AuCo₂ in P6₃/mmc, at 6 GPa
functional: r2SCAN
electronic density of states near the Fermi level (within about 0.2 eV): 0.835 states/eV per atom
spin polarisation in the vicinity of the Fermi level: -71.30 %
largest local spin magnetic moment μ_spin: 2.004 μB

LaMg₂ in Fd3̄m, on the lattice of LaAl2
functional: PBE
electronic density of states near the Fermi level (within about 0.2 eV): 0.675 states/eV per atom

C₃Ge₂Si₃Sn₂ in R3m, +2% biaxial strain in the (0001) plane
functional: PBEsol
strain energy E_s: 9.490 meV/atom
average in-plane stress (tensile positive): 4.449 GPa

chromium(VI) oxide (CrO₃) in Ama2
functional: PBE+D3(BJ)
average volume per atom: 15 Å^3/atom
measured: volume = 14.71 Å³/atom (diffraction)

CHfNTa in R3m
functional: MACE-MPA-0 (machine-learned potential)
E_form: -1.2 eV/atom

Y3Hf3CoHg2 in Amm2
functional: PBEsol
unit cell dimension a: 3.473 Å
unit cell dimension b: 14.24 Å
lattice parameter c: 8.246 Å
crystallographic density D_x: 10.28 g/cm^3
average nearest-neighbor distance: 2.813 Å
d_min(Co–first shell): 2.496 Å

CsP₂S₆Tl in Imm2, -1.2% biaxial strain in the (100) plane
functional: PBE0@PBE
theoretical E_g (direct): 3.503 eV

Ag₂K₂SeTe in P4mm, +2% biaxial strain in the (001) plane
functional: HSE06
theoretical band gap E_g: 1.3 eV

hcp platinum in P6₃/mmc
functional: PBEsol
mean Fermi speed: 3.746 10⁵ m/s
ΔE vs. FCC: 68.60 meV/atom

Sb₂Se₂Te, 2D slab, +2.25% biaxial strain in its plane
functional: HSE06+D3(BJ)
remark: doubtful: it includes the strain energy of another functional's geometry
strain energy E_s: 17.66 meV/atom

indium(II) sulfide (InS) in Pnma
functional: PBEsol
remark: doubtful
N(E_F): 0.173 states/eV per atom

Cd₅S₃SeTe in Imm2
functional: Stillinger-Weber (force field)
incompressibility: 55 GPa

aluminium nitride (AlN) in P6₃/mmc, started as NiAs type
functional: PBE
static ε_r: 19
measured: AlN (hexagonal, P63mc): static permittivity = 8.5

Li₄MoO₄ in I4/m
functional: PBE
E_form: -1.9 eV/atom

LiNbO₆Te in R3
functional: PBE
remark: doubtful
theoretical band gap E_g: 2.1 eV

Mg₂Pb₄S₅Se in P3m1
functional: PBE
theoretical band gap E_g: 1.3 eV

C₂SiSn in P6₃mc
functional: PBEsol
remark: without LO-TO splitting
highest Γ-point phonon frequency: 885 1/cm

S₃SeW₂ in P3m1, +2.4% biaxial strain in the (0001) plane, other dimensions held
functional: PBE+D3(BJ)
remark: without LO-TO splitting
highest Γ-point phonon frequency: 417 1/cm

RuSi₂ in Fm3̄m
functional: PBEsol
N(E_F): 0.864 states/eV per atom

MgSeO4 in Cmcm
functional: PBE+U
average volume per atom: 13 Å^3/atom

Ge₈SSe₇ in Pm
functional: HSE06@PBE
theoretical E_g (direct): 1.504 eV

FIn₂ in P3̄m1
functional: PBEsol
elastic constant C13: 29.91 GPa
elastic constant C33: 81.36 GPa
elastic constant C44: 4.49 GPa
ν_VRH: 0.410
polycrystalline P-wave velocity: 2.909 km s⁻¹
shear sound speed (polycrystalline): 1.133 km s⁻¹

Nb₄Ru₅Ti in P4/mmm, +3.6% shear strain between [001] and [100]
functional: rSCAN
electronic density of states near the Fermi level (within about 0.2 eV): 0.952 states/eV per atom

Fe₃NNi in Pm3̄m
functional: PBE
magnetic moment per atom: 1.5 μ_B/atom
measured: saturation moment per atom = 1.44 μB

MoTe₄W in P6̄m2, +1.5% biaxial strain in the (0001) plane
functional: rev-vdW-DF2
unit cell dimension a: 3.588 Å
lattice parameter c: 13.98 Å
crystallographic density D_x: 8.419 g/cm^3
average nearest-neighbor distance: 2.744 Å
d_min(W–first shell): 2.746 Å
maximum first-shell W–neighbour separation r_max: 2.746 Å

Ca2HfVO6 in P4/mmm
functional: PBEsol
average volume per atom: 12 Å^3/atom

MgSSnTe in R3m
functional: r²SCAN+rVV10
theoretical band gap E_g: 0.2 eV

FeNbO₆Pb₂ in P4/mmm
functional: r²SCAN+rVV10
electronic density of states near the Fermi level (within about 0.2 eV): 0.118 states/eV per atom
spin polarisation in the vicinity of the Fermi level: -60.59 %
largest local spin magnetic moment μ_spin: 4.067 μB
measured: PbFe0.5Nb0.5O3 (alloy, rhombohedral perovskite, R3): ordered moment = 2.55 μB (polycrystal, for Fe, 4.2 K, neutron diffraction)

Cu₂NbO₆Ta in R32
functional: LDA
remark: doubtful
hole eff. mass (directional harmonic avg.): 2.827 m_0

Bi₂ClIS₂ in Pmn2₁
functional: PBE+D3(BJ)
average volume per atom: 28 Å^3/atom

Au₂In in P6₃/mmc, on the lattice of Cu2In
functional: LDA
electronic density of states near the Fermi level (within about 0.2 eV): 0.158 states/eV per atom

Br₆Cd₂Mg in P3̄m1
functional: PET-OMAD-S (machine-learned potential)
average volume per atom: 28 Å^3/atom